We ran r²SCAN on YLaSbO4I in I4/mmm and found that its formation energy per atom is -2.84 eV/atom.

When a (11-20)-oriented surface of IrV2C in P6_3/mmc (7.1 Å film) is calculated with vdW-DF-C09 (remark: doubtful: it includes the strain energy of another functional's geometry), the surface energy per unit area is 3.83 J m-2.

We ran HSEsol on Cu substituting for Ni (next to 3 Fe and 9 Ni) in Fe3Co3Ni4 in P3m1 (25% Cu) and found that its DOS near EF (about ±0.4 eV) is 0.457 states/eV per atom, its spin polarization around the Fermi energy is -54.28 %, its total spin moment ms of the cell is 16.21 Bohr magnetons and its largest single-site spin moment (m_max) is 3.077 Bohr magnetons.

We ran DFT-LDA on the (100) surface of MgGaNO in Pca21 (14.0 Å film) and found that its electron affinity χ is 3.69 eV.

When CoAl2 in Fm-3m is calculated with PBEsol+DMFT, the largest screened d-shell local moment in the paramagnetic phase is 0.131 Bohr magnetons, the max. d-shell μ_inst is 1.304 Bohr magnetons and the mass enhancement factor is 1.256.

When Sn3Cd4GeAs8 in C2 is calculated with PET-MAD-S 1.6 (machine-learned potential), the bulk modulus B is 55 GPa.

Experimentally, Ti (P63/mmc) has a band gap of 0 eV (a metal, no gap). We ran HSE on Ti (titanium) in R-3m and found that its theoretical bandgap is 0.00 eV.

When a (100)-oriented surface of ZrNiGeAs in P4/nmm (3.7 Å film) is calculated with r²SCAN, the workfunction is 4.22 eV.

When a neutral strontium-site vacancy (9-fold site) in GaAu2Sr5 in Fmmm (32-atom cell) is calculated with r²SCAN, the DOS near EF (about ±0.4 eV) is 0.691 states/eV per atom.

We ran EAM (force field) on WPtAu in P4/nmm (remark: doubtful: it relaxed to a cell whose proportions differ from the given one's by over 8%) and found that its lowest zone-center optical phonon frequency (negative if imaginary) is 44.27 cm^-1.

When a (0001)-oriented surface of Ga2Mn2Si in P-3m1 (10.0 Å film) is calculated with HSEsol, the theoretical bandgap is 0.00 eV.

We ran PBEsol+DMFT on a (100)-oriented surface of AlCo2 in Cmmm (6.0 Å film) and found that its theoretical bandgap is 0.00 eV.

We ran GGA-PBEsol on a (11-20)-oriented surface of IrBaSbO6 in P312 (8.0 Å film) and found that its magnetic moment per atom is 0.07 μB per atom.

We ran r²SCAN on Au6InSn3 in Cmc21 and found that its DOS near EF (about ±0.4 eV) is 0.353 states/eV per atom.

We ran GGA-PBEsol on Heusler Ru2TiSi and found that its bulk modulus B is 267 GPa.

When a (010)-oriented surface of Cu3Co in C2/m (6.1 Å film) is calculated with HSE, the workfunction is 4.22 eV.

When a neutral niobium self-interstitial in NbTe5 in Cmcm (36-atom cell) is calculated with mBEEF, the DOS near EF (about ±0.4 eV) is 0.328 states/eV per atom.

When AlIn3Ag4Sr2 in P-4m2 is calculated with optB88-vdW, the DOS near EF (about ±0.4 eV) is 0.502 states/eV per atom.

We ran r²SCAN on a neutral lanthanum self-interstitial in CoLaSrH6 in F-43m (36-atom cell, from the pure elements) (remark: doubtful) and found that its formation energy is 4.48 eV.

We ran HSE12 on a neutral Zn-on-Cu antisite (4-fold site) in Cu5ZnO8 in F-43m (28-atom cell) and found that its total spin moment ms of the cell is 17 Bohr magnetons and its largest single-site spin moment (m_max) is 1.141 Bohr magnetons.

We ran BEEF-vdW on the (110) surface of Ni5As2 in Ibam (10.3 Å film) (remark: doubtful: it includes the strain energy of another functional's geometry) and found that its surface energy per unit area is 1.12 J m-2.

When Al2Pd7Sr3 in R-3m is calculated with HSE (remark: doubtful: it includes the strain energy of another functional's geometry), the formation energy per atom is -0.89 eV/atom.

When Cl substituting for O (site 3 of 4) in SrZrGe2O7 in C2 (1 in 21) is calculated with r²SCAN, the theoretical widest DOS gap near the Fermi level EF is 2.473 eV and the theoretical HOMO-LUMO gap is 1.111 eV.

When In2TeSe in P-6m2 is calculated with rev-vdW-DF2, the lattice parameter a is 4.216 Å and the c-axis length is 17.07 Å.